## CaF2-type nickel disilicide, under uniaxial strain of -2.4% in the [001] direction
LDA results
computed Eg: 0.00 eV

## MoReS3Se (space group P3m1, #156), +1.5% equibiaxial strain in (0001)
PBE+D3(BJ) results
volume: 17.8 Å³ per atom

## InYSc2N4 (space group Pmm2, #25)
AM05 results
CBM effective mass: 0.35 m₀

## rock salt lead telluride (space group Fm-3m, #225)
RPBE results
volume: 36.8 Å³ per atom
observed: volume = 33.90 Å³/atom (diffraction)

## Ag2TaNbO6 (space group R3, #146)
PBE results
remark: doubtful: it includes the strain energy of another functional's geometry
formation enthalpy: -1.93 eV atom⁻¹

## V6PtPd (space group P4/mmm, #123)
PBEsol results
electronic density of states near the Fermi level (within about 0.2 eV): 1.297 states/eV per atom

## LiFeP2O7 (space group P21)
PBEsol results
remark: not the ground state
net magnetic moment μ: 0.45 μB per atom

## pyrochlore La2Hf2O7 (space group Fd-3m)
HSE06 results
computed direct band gap: 6.040 eV

## Gd2Fe3Si6 (space group Cmmm, #65)
PBE+U results
cell length a: 9.357 Å
unit cell dimension b: 10.37 Å
unit-cell edge length c: 3.659 Å

## CdZnO2 (space group I41/amd)
optB88-vdW results
formation enthalpy: -1.56 eV atom⁻¹

## zinc blende boron phosphide, under uniaxial strain of -1.5% in the [111] direction
PBEsol results
total (electronic + ionic) dielectric constant: 9.4
observed: unstrained BP (cubic, F-43m): static permittivity = 11 (298 K)

## Cd3Be3SSe5 (space group P3m1)
PBE results
remark: without LO-TO splitting
highest Γ-point phonon frequency: 583 cm-1

## delafossite CuInO2 (space group R-3m), +0.5% biaxial strain in the (10-10) plane
PET-OMat-S (machine-learned potential) results
lowest ω_opt(Γ) (< 0 if imaginary): 123.2 cm-1

## AuAg3Sn4 (space group C2/m, #12)
r2SCAN results
electronic density of states near the Fermi level (within about 0.2 eV): 0.369 states/eV per atom

## NiZnGa2 (space group P-3m1, #164)
PBEsol results
volumetric mass density: 7.025 g/cm3
⟨dNN⟩: 2.400 Å
cell length a: 3.882 Å
unit-cell edge length c: 4.773 Å
mean distance between the gallium site and the 6 closest atoms: 2.553 Å

## rhombohedral lanthanum aluminate (space group R-3c, #167), +3% equibiaxial strain in (11-20)
TPSS results
harmonic mean of the directional hole effective masses: 1.330 m₀